Within GGA-PBEsol, AlCuO6Sn2 (R3) is found to have a lowest Γ-point phonon frequency excluding acoustic modes (imaginary reported as negative) of 88.67 cm^-1. Pt5W (P-62m) (4.5 GPa) was studied in OFR2, where its V/N equals 14.9 Å³/atom. Ge2I6V (C2/m) was studied in LC-ωPBE, where its net magnetization equals 0.33 Bohr magnetons per atom. FePtRhV (Pmmm) was studied in r²SCAN (remark: doubtful), where its DOS within ~0.2 eV of EF equals 0.503 states/eV per atom, its mean magnitude of the group velocity on the Fermi surface equals 3.946 10⁵ m/s, its spin polarization near the Fermi level equals -75.16 % and its largest local magnetic moment (spin contribution) equals 3.146 Bohr magnetons. Nb2Ru2TaV3 (Fmmm) was studied in PET-OMAD-S (machine-learned potential), where its transverse sound velocity vt of the polycrystalline aggregate equals 2.788 km s⁻¹ and its θD from the mean sound velocity equals 380.1 K. Within GGA-PBEsol, MgTaAu2 (I4/mmm) (remark: without LO-TO splitting) is found to have a highest phonon wavenumber at q = 0 (without LO–TO splitting) of 255 cm^-1. Within HSE, BrS4Sb2Sc (C2/m) is found to have a calculated band gap Eg of 1.95 eV. Within r²SCAN+SOC, Cl8Hg2PdRb2 (C2/m) (sheared by +2.25% between the [010] and [001] axes) is found to have a strain energy of 0.185 meV atom⁻¹ and a stress in shear of 0.094 GPa. CMo2NRu2 (Imm2) was studied in PET-OMAD-S (machine-learned potential), where its enthalpy of formation equals 0.07 eV atom⁻¹. CaBi2S4 (R-3m) was studied in SevenNet-l3i5+D3(BJ) (machine-learned potential) (remark: without LO-TO splitting), where its highest phonon wavenumber at q = 0 (without LO–TO splitting) equals 268 cm^-1. Within r²SCAN+D3(BJ)-ATM, TaIrCu (Cmcm) is found to have an enthalpy of formation of -0.44 eV atom⁻¹. CaLiSb (I4/mmm) was studied in HSE, where its bulk elastic modulus equals 36 GPa. Within r²SCAN+rVV10, NiAs-type TiAs (P63/mmc) (at 8 GPa) is found to have a DOS within ~0.2 eV of EF of 0.710 states/eV per atom and a mean magnitude of the group velocity on the Fermi surface of 3.372 10⁵ m/s. Al7Pd5 (I4mm) was studied in SevenNet-l3i5 (machine-learned potential) (remark: without LO-TO splitting), where its highest phonon wavenumber at q = 0 (without LO–TO splitting) equals 324 cm^-1. Within rVV10, As2Ge2Te5 (P-3m1) is found to have an enthalpy of formation of -0.04 eV atom⁻¹. In the lab, unstrained GeNi (Pnma) shows a volume of 13.40 Å³/atom (diffraction). GeNi (P4/nmm) ((110) in-plane biaxial strain of -4.5%) was studied in SCAN+rVV10, where its V/N equals 11.9 Å³/atom. Within PET-OMat-S (machine-learned potential), AlCu2Se4Tl (I-42m) is found to have an elastic tensor component C44 of 31.81 GPa, a Poisson's ratio (Voigt–Reuss–Hill average) of 0.322, a speed of sound (longitudinal, polycrystalline) of 3.790 km s⁻¹, a transverse sound velocity vt of the polycrystalline aggregate of 1.942 km s⁻¹ and a θD from the mean sound velocity of 223.7 K. Within rev-vdW-DF2, BiClO2Sn (I4mm) is found to have a lowest Γ-point phonon frequency excluding acoustic modes (imaginary reported as negative) of 87.32 cm^-1, a Tr(κL)/3 at 300 K of 4.978 W/mK, a lattice contribution to the thermal conductivity normal to the c axis at 300 K of 6.912 W/mK, a c-axis component of the lattice thermal conductivity tensor at 300 K of 1.109 W/mK and an isotopically pure lattice thermal conductivity κ_pure at 300 K, averaged over x, y and z of 5.010 W/mK. Al4Ni2TaTi (Pmm2) (uniaxial [001] strain of -1%) was studied in r²SCAN, where its V/N equals 14.3 Å³/atom. Within GGA-PBEsol, Ru3Rh2Pt (P3m1) is found to have an electron-phonon resistivity at 300 K of 11.3 μΩ cm. In the lab, PW (B31, Pnma) shows a band gap of 0 eV (a metal, no gap). PW (P63/mmc) (starting model isostructural with NiAs) was studied in HSE, where its calculated band gap Eg equals 0.00 eV. Cl4Cs3Fr3H2 (C2/m) was studied in r²SCANh, where its calculated band gap Eg equals 3.86 eV. As measured, LaMn2Si2 (I4/mmm) has a saturation moment per atom of 0.616 μB (ThCr2Si2 type, powder, 4.2 K, at 20 kOe, Faraday method). Within GGA-PBEsol, LaMn2Si2 (I4/mmm) is found to have a net magnetization of 0.67 Bohr magnetons per atom. CN4Nb2Ta3 (P-6m2) was studied in GGA-PBEsol (remark: without LO-TO splitting), where its highest phonon wavenumber at q = 0 (without LO–TO splitting) equals 683 cm^-1. alpha-OPb (P4/nmm) was studied in LDA (remark: without LO-TO splitting), where its highest phonon wavenumber at q = 0 (without LO–TO splitting) equals 443 cm^-1. Within LDA, AgMg2Ni (P4/mmm) is found to have a V/N of 15.0 Å³/atom. LaCuO3 (R-3c) (-1.2% uniaxial strain along [0001]) was studied in r²SCAN, where its average transverse strain equals 0.392 %. Within HSE, Ga4Ta3 (Immm) is found to have a DOS within ~0.4 eV of EF of 0.347 states/eV per atom and a maximum phonon frequency at Γ (simulation cell) of 284.4 cm^-1. Within r²SCAN, CaCsFH2 (P4/mmm) is found to have a calculated band gap Eg of 3.54 eV. Experiment gives unstrained TiSi2 (face-centred orthorhombic, Fddd) a band gap of 0 eV (a metal, no gap). C54 TiSi2 (Fddd) (-1% biaxial strain in the (010) plane) was studied in HSE, where its calculated band gap Eg equals 0.00 eV. TaVMoIr (F-43m) was studied in r²SCAN, where its EPC constant λ equals 0.719 and its electron mean free path (EMFP) at 300 K equals 2.363 nm. Within HSE, CaSnZn (P63mc) (0.5 GPa) is found to have a DOS within ~0.2 eV of EF of 0.075 states/eV per atom.